| formula | symmetry | system | functional | result | experimental value |
|---|---|---|---|---|---|
| RbCaBr₃ | #62 | - | r²SCAN+rVV10 | theoretical density 3.55 g/cm³; cohesive energy 3.71 eV per atom | - |
| MnCr₃S₅Br | #8 | - | r2SCAN | magnetic moment per atom 0.80 Bohr magnetons per atom | - |
| Ta₂Ni₂Os | #139 | - | r2SCAN | V/N 14.1 Å^3/atom | - |
| AcNiO₃ | #221 | temperature: 300 | self-consistent phonons (a learned potential corrected by PBEsol, on DFT's structure as the potential relaxed it when warm) | lowest static phonon frequency in the supercell at 300 K from SCPH with a PBEsol-corrected machine-learning potential 59 cm^-1; static-limit frequency of the softest cell-doubling zone-boundary mode at 300 K from SCPH with a PBEsol-corrected interatomic potential 73 cm^-1; static frequency ω of the lowest-lying q = 0 optical phonon at T = 300 K by SCPH on a PBEsol-corrected potential 145 cm^-1; degree of anharmonicity at 300 K from SCPH with a PBEsol-corrected machine-learning potential 0.26; V(300 K) from SCPH with a PBEsol-corrected MLIP 11.60 Å^3/atom; vibrational Helmholtz free energy F_vib at T = 300 K from SCPH calculations with a PBEsol-corrected interatomic potential 17.7 meV per atom | - |
| VReO₆ | #8 | - | r²SCAN+rVV10 | V/N 13.8 Å^3/atom | - |
| Na₂S₂O₆ | #150 | - | r2SCAN | V/N 13.9 Å^3/atom | - |
| Na₂NiFe₂O₅ | #10 | - | r²SCAN+U | E_f -1.67 eV per atom | - |
| KPbNbTcO₆ | #129 | - | r2SCAN | site magnetic moment (max.) 1.56 μ_B; magnetization 0.00 T; magnetic energy difference ΔE = E_other − EFM (lowest-energy other order) -127 meV per magnetic atom | - |
| UTa₂B₆ | #191 | - | r2SCAN | magnetic moment per atom 0.13 Bohr magnetons per atom | - |
| In₆TeO₁₂ | #148 | - | r2SCAN | K0 171 GPa | - |
| RuPtBe2 | Fm-3m | - | r2SCAN | V/N 10.9 Å^3/atom | - |
| LaF₄ | #174 | - | r2SCAN | E_f -3.55 eV per atom | - |
| B₂O₃ | #5 | - | r2SCAN | V/N 12.5 Å^3/atom | B2O3 (P3121): volume = 9.05 Å³/atom (diffraction) |
| layered LiMoO₂ | #166 | - | r2SCAN | theoretical density 6.30 g/cm³; signed distance to the hull of all other phases (positive above) 103 meV per atom; cohesive energy 5.23 eV per atom; total density of states (TDOS) at EF 0.23 per eV per atom | - |
| LiBiF₆ | #148 | - | PBE | magnetic moment per atom 0.00 Bohr magnetons per atom | - |
| BaCa₆ | #139 | - | r2SCAN | theoretical density 1.93 g/cm³; signed distance to the hull of all other phases (positive above) 29 meV per atom; cohesive energy 2.05 eV per atom; total density of states (TDOS) at EF 1.43 per eV per atom | - |
| ZrPCl | P63mc | - | PBE | V/N 28.1 Å^3/atom | - |
| Fe2OBr4 | P1 | - | PBE | E_f -0.65 eV per atom | - |
| Ti₄TaTc₄ | #107 | - | r²SCAN+rVV10 | V/N 15.1 Å^3/atom | - |
| RhO(OH) | #43 | - | r2SCAN | V/N 8.2 Å^3/atom | - |
| Na₃Tc₂PdAs₃ | #67 | - | r2SCAN | E_f -0.46 eV per atom | - |
| CsTlAl₂O₄ | #216 | - | HSE06 | E_f -2.35 eV per atom | - |
| AgInSe₂ | #166 | - | HSE06 | E_f -0.44 eV per atom | AgInSe2 (I-42d): formation enthalpy = -241.8 kJ/mol |
| PbCl4 | P-6m2 | - | PBE | E_f -0.67 eV per atom | - |